With r²SCAN+U, we obtain for trigonal MnZr<sub>2</sub>Cl<sub>6</sub> [#164] a volume per atom of 22.9 A^3/atom.
Calculations on alpha-ThCl<sub>4</sub> with r²SCAN+rVV10 yield a volume per atom of 26.4 A^3/atom. In the lab, ThCl4 (I41/amd) shows a volume of 26.98 Å³/atom (diffraction).
With DFT-PBE, we obtain for rhombohedral Np<sub>2</sub>AsPo [#166] a volume per atom of 29.1 A^3/atom.
Calculations on C54 TiGe<sub>2</sub> with DFT (r2SCAN) yield a volume per atom of 15.8 A^3/atom. Experimentally, it has a volume of 15.97 Å³/atom (diffraction).
Calculations on tetragonal LiMn<sub>2</sub>SnN [#123] with DFT-PBE yield a volume per atom of 12.6 A^3/atom.
Calculations on K2CoPdCl6 [P21/c] with r²SCAN+U+rVV10 yield a volume per atom of 23.0 A^3/atom.
Calculations on rhombohedral Tl<sub>4</sub>BaSnTe<sub>4</sub> [#166] with r²SCAN+rVV10 yield a volume per atom of 36.6 A^3/atom.
Calculations on LaAuO [R-3m] with DFT-PBE yield a volume per atom of 21.7 A^3/atom.
With DFT-PBE, we obtain for tetragonal Sm<sub>2</sub>Pt<sub>2</sub>Pb [#127] a volume per atom of 23.9 A^3/atom.
Calculations on tetragonal PtSbI [#131] with r²SCAN+rVV10 yield a volume per atom of 29.6 A^3/atom.
With r²SCAN+rVV10, we obtain for Ba3P2S8 [P-3m1] a volume per atom of 25.3 A^3/atom.
Calculations on tetragonal RbFe<sub>2</sub>O<sub>2</sub>(PO<sub>4</sub>) [#122] with DFT (r2SCAN) yield a volume per atom of 18.2 A^3/atom.
With r²SCAN+U, we obtain for orthorhombic AgMnVO<sub>4</sub> [#62] a volume per atom of 12.5 A^3/atom.
Calculations on cubic Zr<sub>6</sub>Fe<sub>6</sub>Co<sub>16</sub>Al [#225] with DFT (r2SCAN) yield a volume per atom of 13.4 A^3/atom.
With r²SCAN+rVV10, we obtain for PdI₂Br [C2/c] a volume per atom of 30.7 A^3/atom.
With DFT-PBE, we obtain for tetragonal Pu<sub>5</sub>Ru<sub>3</sub> [#140] a volume per atom of 21.4 A^3/atom. Experimentally, it has a volume of 20.63 Å³/atom (diffraction).
Calculations on triclinic Mn<sub>3</sub>O<sub>5</sub> [#2] with r²SCAN+U yield a volume per atom of 10.3 A^3/atom.
With r²SCAN+U, we obtain for KMnO2 [Pmc21] a volume per atom of 13.8 A^3/atom.
With DFT-PBE, we obtain for tetragonal CrAlP<sub>2</sub> [#122] a volume per atom of 20.4 A^3/atom.
Calculations on orthorhombic MnOF [#31] with r²SCAN+rVV10 yield a volume per atom of 10.8 A^3/atom.
Calculations on cubic CsKPb<sub>2</sub>F<sub>6</sub> [#225] with DFT-PBE yield a volume per atom of 23.2 A^3/atom.
Calculations on Ba₂CuTeO₆ [C2/m] with DFT (r2SCAN) yield a volume per atom of 14.2 A^3/atom. Experimentally, Ba2CuTeO6 (I4/m) has a volume of 13.50 Å³/atom (diffraction).
With DFT-PBE, we obtain for trigonal Ba<sub>2</sub>SrAu<sub>2</sub>Pb [#164] a volume per atom of 33.9 A^3/atom.
Calculations on monoclinic ReGa<sub>2</sub>Ge [#14] with DFT-PBE yield a volume per atom of 18.7 A^3/atom.